First-principles data

| compound | symmetry | system | method | remark | result | experiment |
|---|---|---|---|---|---|---|
| tetragonal rubidium (Rb) | I4/mmm | - | SevenNet-0 (machine-learned potential) | doubtful: the result may have an error that comes from the set-up or the analysis | energy relative to the bcc structure 0.00 meV/atom | - |
| rhombohedral In2SeS | R3m | - | rev-vdW-DF2 | - | mean electron effective mass 0.10 m_e | - |
| Cs2AgBiCl6 double perovskite | Fm-3m | at 1 GPa | PBEsol | - | lattice constant a 10.57 Å; density 4.478 g/cm³; mean distance to the nearest neighbour 2.839 Å; shortest distance from Cs to its first shell of neighbours 3.736 Å; longest distance from Cs to its first shell of neighbours 3.736 Å; change in volume -2.989 % | Cs2AgBiCl6 (Fm-3m) at ambient pressure: a = 10.775 Å (powder X-ray diffraction at room temperature) |
| delafossite copper aluminum oxide | R-3m | under 4 GPa | PET-OMat-S+D3(BJ) (machine-learned potential) | - | mean lattice thermal conductivity at 300 K 61.71 W/(m K); lattice thermal conductivity across the c axis at 300 K 57.98 W/(m K); lattice thermal conductivity along the c axis at 300 K 69.17 W/(m K); mean lattice thermal conductivity at 300 K with a single isotope of each element 62.53 W/(m K) | CuAlO2 (delafossite, R-3m) at ambient pressure: thermal conductivity = 3.5 W/(m K) (298 K, bulk material), thermal conductivity = 3.5 W/(m K) (298 K) |
| rhombohedral InScN2 | R-3m | - | PBE | - | mean electron effective mass 0.71 m_e | - |
| CuAu-ordered AlGaN2 | P-4m2 | ε_biax = -0.5% in the (001) plane | GW (G0W0@PBE) | - | theoretical smallest direct gap 4.355 eV | - |
| delafossite silver indium oxide | R-3m | ε_biax = +4.5% in the (0001) plane | PBEsol | - | theoretical band gap 0.2 eV | unstrained AgInO2 (α, delafossite, R-3m): band gap = 1.9 eV |
| tetragonal B2NAs | P-4m2 | - | PBEsol | - | lowest optical phonon at the zone centre (negative if imaginary) 305.2 cm⁻¹ | - |
| hcp hafnium | - | - | PBEsol | - | volume 22 Å³/atom | volume = 22.35 Å³/atom (diffraction) |
| antifluorite beryllium carbide | - | ε_biax = +0.8% in the (001) plane | PET-OMAD-S (machine-learned potential) | - | volume 7 Å³/atom | unstrained Be2C (Fm-3m): volume = 6.77 Å³/atom (diffraction) |
| cubic cadmium oxide (CdO) | Fm-3m | - | PBEsol | - | volume 13 Å³/atom | volume = 12.94 Å³/atom (diffraction) |
| wurtzite cadmium selenide | P6_3mc | - | PBEsol | - | elastic constant C33 82.38 GPa; elastic constant C44 12.69 GPa; Poisson's ratio (Hill average) 0.370; longitudinal speed of sound in a polycrystal 3.576 km/s; transverse speed of sound in a polycrystal 1.623 km/s; elastic Debye temperature 178.8 K | C33 = 83.6 GPa (single crystal, 298 K), C44 = 13.15 GPa (single crystal, 298 K), Poisson's ratio = 0.37, longitudinal speed of sound = 3.57 km/s (single crystal, low temperature, resonant Brillouin scattering), transverse speed of sound = 1.54 km/s (300 K), Debye temperature = 181 K |
| rhombohedral ZnLa | R-3m | - | PBEsol | - | density of states within about 0.4 eV of the Fermi level 0.936 states/eV per atom | - |
| hexagonal Cu6RhPt | P-6m2 | - | r²SCAN | - | density of states within about 0.2 eV of the Fermi level 0.521 states/eV per atom | - |
| tetragonal Co2LaB2 | I4/mmm | +2% uniaxial deformation along [001] | PBEsol+SOC | - | density of states within about 0.2 eV of the Fermi level 0.444 states/eV per atom | - |
| tetragonal Zn2SeS | P-4m2 | - | PET-OMAD-S (machine-learned potential) | - | volume 21 Å³/atom | - |
| orthorhombic Al2GaAs3 | Imm2 | - | PBEsol | - | lowest optical phonon at the zone centre (negative if imaginary) 80.96 cm⁻¹; mean lattice thermal conductivity at 300 K 38.49 W/(m K); mean lattice thermal conductivity at 300 K with a single isotope of each element 38.88 W/(m K) | - |
| rhombohedral AlBN2 | R3m | - | LDA | - | volume 8 Å³/atom | - |
| zinc-blende AlP | F-43m | - | PBEsol | - | mean lattice thermal conductivity at 300 K 85.60 W/(m K); mean lattice thermal conductivity at 300 K with a single isotope of each element 85.60 W/(m K) | thermal conductivity = 92 W/(m K) (sphalerite, 300 K) |
| KO3Cl phase II | - | - | PBEsol | without LO-TO splitting | highest zone-center phonon frequency 899 cm-1 | KO3Cl (P21/m): highest zone-centre phonon = 982 cm⁻¹ (Raman) |
| 3C-silicon carbide | - | ε_biax = +1.5% in the (110) plane | LDA | - | mean electron effective mass 0.28 m_e | unstrained SiC (3C, F-43m): electron mass = 0.32 m_e (conductivity) |
| beta-strontium cyanamide | - | ε_biax = -0.8% in the (0001) plane | PBEsol | doubtful | mean lattice thermal conductivity at 300 K 10.61 W/(m K); lattice thermal conductivity across the c axis at 300 K 10.05 W/(m K); lattice thermal conductivity along the c axis at 300 K 11.71 W/(m K); mean lattice thermal conductivity at 300 K with a single isotope of each element 10.65 W/(m K) | - |
| cubic AlAu2Ti | Fm-3m | - | LDA | - | density of states within about 0.2 eV of the Fermi level 0.561 states/eV per atom; mean Fermi velocity 4.397 10⁵ m/s | - |
| SrB6 | Pm-3m | - | PBEsol | without LO-TO splitting | highest zone-center phonon frequency 1239 cm-1 | - |